Task: estimate the MACE-MPA-0 (machine-learned potential) result for In3Sc5 (C2/m, #12) (remark: doubtful).
Answer: average volume per atom 24.0 Å3/atom

Q: What does DFT (r2SCAN) give for RhFeMnGe (F-43m, #216) (-1.6% biaxial strain in the (111) plane)?
A: The average volume per atom is 12.4 Å3/atom.

Task: estimate the hybrid DFT (HSE06) result for NiMn4C2As (P-6m2, #187) (remark: doubtful).
Answer: average volume per atom 12.1 Å3/atom

Task: estimate the PET-OMat-S (machine-learned potential) result for Fe14MnSi (Cmmm, #65) (+2.25% uniaxial strain along [100]).
Answer: strain energy per atom 2.383 meV per atom and σ_uniaxial (tensile > 0) 2.940 GPa

Task: estimate the hybrid DFT (HSE06) result for Ga2LaSi2 (P-3m1, #164) (on the lattice of LaAl2Si2).
Answer: calculated VBM–CBM gap 0.00 eV

Q: What does MACE-MPA-0 (machine-learned potential) give for Sn2TiMnLa (I-4m2, #119)?
A: The second-order elastic constant C44 is 29.82 GPa, the isotropic Poisson ratio (VRH) is 0.305, the longitudinal sound velocity vl (polycrystalline) is 3.934 km/s, the isotropic aggregate VS is 2.082 km/s and the Debye temperature ΘD from the average sound velocity is 241.6 K.

Q: What does rev-vdW-DF2 give for TlH2N (P21/m, #11) (+1.5% biaxial strain in the (001) plane, other dimensions held) (remark: doubtful: a control may not isolate what it is meant to, or may not be quite as described)?
A: The electron effective mass m* is 0.36 mₑ.

Q: What does PET-MAD-S 1.6 (machine-learned potential) give for Ga3In5P4As4 (R3m, #160)?
A: The polycrystalline shear modulus in the Voigt-Reuss-Hill approximation is 32.44 GPa, the Hill Young's modulus EH is 82.96 GPa, the second-order elastic constant C11 is 109.9 GPa, the second-order elastic constant C12 is 40.80 GPa, the second-order elastic constant C13 is 33.68 GPa and the second-order elastic constant C33 is 127.0 GPa.

Task: estimate the DFT-PBEsol result for MnSr3N3 (P63/m, #176) (+0.5% biaxial strain in the (0001) plane).
Answer: DOS within ~0.4 eV of EF 0.464 states/eV per atom, largest single-site spin moment (m_max) 0.988 Bohr magnetons, strain energy per atom 0.284 meV per atom and average of the two in-plane principal stresses (tension taken as positive) 0.461 GPa

Task: estimate the rev-vdW-DF2 result for NbWPt6 (P4/mmm) (remark: doubtful: it includes the strain energy of another functional's geometry).
Answer: formation energy from the elements -0.27 eV/atom

Q: What does TASK give for SnAl5Pd3Ru3 (Cmm2, #35) (+1% biaxial strain in the (001) plane)?
A: The DOS within ~0.4 eV of EF is 0.204 states/eV per atom.

Task: estimate the DFT (r2SCAN) result for rhombohedral barium bismuthate (R-3, #148) (+1.2% shear strain between [0001] and [11-20]) (remark: doubtful: the cells may differ in a second way, such as a distortion that only some of them made, so their differences needn't come from the stated change).
Answer: strain energy per atom -0.274 meV per atom

Q: What does rVV10 give for L21 Co2MnGe (-1% biaxial strain in the (111) plane)?
A: The net spin moment is 1.25 μB per atom.
In experiments on Co2MnGe (Fm-3m), the net moment is 1.25 μB/atom (at 5 K, by SQUID magnetometry, on a polycrystal).

Q: What does PET-OMAD-S (machine-learned potential) give for In2CdSiO6 (R3, #146) (+3% uniaxial strain along [0001])?
A: The average volume per atom is 11.4 Å3/atom.

Task: estimate the r2SCAN+SOC result for Hf2Cu2GeSiAs2 (P-4m2).
Answer: formation energy from the elements -0.57 eV/atom

Task: estimate the DFT (LDA) result for SnIn2SrO6 (R-3, #148) (remark: doubtful: it includes the strain energy of another functional's geometry).
Answer: formation energy from the elements -2.18 eV/atom

Task: estimate the DFT-PBEsol result for Na2CrO4 (sodium chromate) (R-3, #148) (+0.5% biaxial strain in the (0001) plane).
Answer: wavenumber of the lowest-lying optical phonon at the Brillouin zone centre (negative if imaginary) 22.78 cm^-1, one-third of the trace of the high-frequency dielectric tensor 2.633, static refractive index n(0) averaged over directions 1.623 and birefringence n∥ − n⊥ relative to the optic axis 0.002
As measured, unstrained Na2CrO4 (Cmcm) has a refractive index of 1.788 (powder, at 589 nm, greatest principal value, grain immersion in white light).

Task: estimate the DFT-PBEsol result for GaZnCo2Pt2Hf2 (P-4m2, #115) (at 4.5 GPa).
Answer: DOS within ~0.2 eV of EF 0.650 states/eV per atom, spin polarization around the Fermi energy -20.82 % and largest single-site spin moment (m_max) 0.903 Bohr magnetons

Task: estimate the hybrid DFT (HSE06) result for Hg2GeS4 (I-42m, #121).
Answer: calculated min. direct gap 2.102 eV and median energy of optical transitions 6.382 eV

Q: What does hybrid DFT (HSE06) give for VNb2ZrN4 (P2/m, #10) (spins alternating (100) planes)?
A: The net spin moment is 0.00 μB per atom.

Q: What does hybrid DFT (HSE06) give for MgCd2Zn2O5 (I-4m2) (-0.8% biaxial strain in the (001) plane)?
A: The calculated min. direct gap is 1.913 eV and the median energy of optical transitions is 8.591 eV.

Q: What does DFT-PBEsol give for Ga5N2PSb2 (R3m, #160) (at 10 GPa)?
A: The average volume per atom is 16.2 Å3/atom.

Q: What does HSE06+BSE give for MnMg3O4 (Cmmm, #65) (remark: not the ground state)?
A: The Eb^exc of the direct-exciton ground state is 0.488 eV and the 589 nm refractive index with excitonic contributions included is 1.804.

Q: What does SevenNet-l3i5 (machine-learned potential) give for Sn6AgNi2 (C2/m, #12)?
A: The compression modulus is 53 GPa.

Task: estimate the DFT-PBEsol result for In3Au2Ni6Pd (P3m1, #156).
Answer: average volume per atom 14.3 Å3/atom

Task: estimate the DFT-PBEsol result for SbNiO3 (Pnma, #62) (remark: not the ground state; doubtful).
Answer: average volume per atom 10.6 Å3/atom

Task: estimate the DFT-PBEsol result for cubic SrVO3 (Pm-3m) (+1.5% uniaxial strain along [110]) (remark: doubtful).
Answer: largest single-site spin moment (m_max) 0.255 Bohr magnetons

Task: estimate the hybrid DFT (HSE06) result for Cu5Hg (P4/mmm, #123).
Answer: calculated VBM–CBM gap 0.00 eV

Task: estimate the mTASK result for Bi3CuAuCo (P-3m1, #164).
Answer: DOS within ~0.4 eV of EF 0.538 states/eV per atom

Task: estimate the PBEsol+U result for ilmenite nickel titanate (R-3 order with 25% unlike pairs).
Answer: net spin moment 0.40 μB per atom
Measurements on NiTiO3 (R-3) find a saturation moment per atom of 0.446 μB (in a saturating field, 1.5 K, pulsed-field magnetisation).

Task: estimate the DFT-PBEsol result for Nb2SC MAX phase (P63/mmc, #194).
Answer: average volume per atom 13.4 Å3/atom

Task: estimate the DFT-PBEsol result for BiIn2Ni5 (I4/mmm, #139).
Answer: second-order elastic constant C33 172.2 GPa, second-order elastic constant C44 73.40 GPa and isotropic Poisson ratio (VRH) 0.373